Calculated properties

hexagonal ZrMoSi (P6̄2m) by AM05 -> density of states within about 0.2 eV of the Fermi level 1.054 states/eV per atom
tetragonal Ge₂BC₂ (I4/mmm) by SevenNet-l3i5 (machine-learned potential) -> volume 11.2 Å³/atom
hexagonal Hf₆CoBi₂ (P6̄2m) by GGA-PBEsol -> volume 20.7 Å³/atom
cubic KLaSn₂O₆ (Fm3̄m) by GGA-PBEsol -> formation energy -2.10 eV/atom
orthorhombic FeNiB (Ima2) by LDA -> net magnetic moment 0.76 μB/atom
W₂Se₃Te, nanosheet, +3% in-plane uniaxial strain perpendicular to the shortest lattice vector by Stillinger-Weber (force field) -> energy relative to the unstrained cell 10.04 meV/atom, uniaxial stress, positive in tension 3.268 N/m
rhombohedral Al₂O₃ (R3̄) by GGA-PBE -> volume 9.2 Å³/atom; vs observed: Al2O3 (R-3c): volume = 8.47 Å³/atom (diffraction)
rhombohedral Li₄Fe₃WO₈ (R3̄m) by PBE+U -> formation energy -2.01 eV/atom
monoclinic Nb₃WC₂ (Cm), uniaxially strained by -1% along [001] by PET-OMat-S (machine-learned potential) -> energy relative to the unstrained cell 1.355 meV/atom, uniaxial stress, positive in tension -3.124 GPa
Ta3Nb2VN6 (P3) by r²SCAN -> volume 11.1 Å³/atom
monoclinic In₃GaAl₂Sb₆ (Cm), [100] axis strained by +2.4%, remaining dimensions unchanged by SevenNet-l3i5+D3(BJ) (machine-learned potential) -> energy relative to the unstrained cell 3.634 meV/atom, uniaxial stress, positive in tension 1.493 GPa
trigonal InGaAs₂ (P3m1) by GGA-PBEsol (remark: doubtful) -> elastic constant C44 26.20 GPa, Poisson's ratio (Hill average) 0.285, Vickers hardness (empirical estimate) 4.558 GPa, longitudinal speed of sound in a polycrystal 4.291 km/s, transverse speed of sound in a polycrystal 2.352 km/s, elastic Debye temperature 265.5 K
tetragonal Ba₂NbTiO₆ (P4/mmm) by MACE-MPA-0 (machine-learned potential) -> lowest optical phonon at the zone centre (negative if imaginary) -98.69 cm⁻¹
tetragonal In₄AlAs₅ (I4̄) by SevenNet-0 (machine-learned potential) -> bulk modulus 46 GPa
YSc2In2N5 (R3m), +1.5% uniaxial strain along [11-20] by GGA-PBEsol -> calculated smallest direct gap 1.668 eV
InGaSeTe (P3m1), +5.4% shear strain between [11-20] and [1-100] by PBE+D3(BJ) (remark: doubtful: the gap is so narrow that the bands may be inverted) -> hole mass (harmonic mean over directions) 0.118 m_e
cubic SrZrO₃ (Pm3̄m) by GGA-PBE -> volume 14.6 Å³/atom; vs observed: SrZrO3 (Pnma): volume = 13.79 Å³/atom (diffraction)
Co2AgAl3 (Cm) by GGA-PBEsol -> calculated band gap 0.00 eV
W2S3Se (P-3m1) by HSE06@PBE -> calculated band gap 1.12 eV
monoclinic HfTi₂VS₈ (P2/m) by GGA-PBEsol -> calculated band gap 0.00 eV
hexagonal CdIn₂SnO₆ (P6̄m2) by MACE-MPA-0 (machine-learned potential) -> volume 14.4 Å³/atom
GaSb by vdW-DF-C09 (remark: without LO-TO splitting) -> highest zone-center phonon frequency 227 cm-1; vs observed: highest zone-centre phonon = 226 cm⁻¹ (by Raman scattering, on a bulk sample)
zincblende SiGe, P = 4 GPa by LDA -> bulk modulus 102 GPa
Mg2Si (Fm-3m) by r²SCAN+D3(BJ) -> bulk modulus 61 GPa; vs observed: bulk modulus = 55 GPa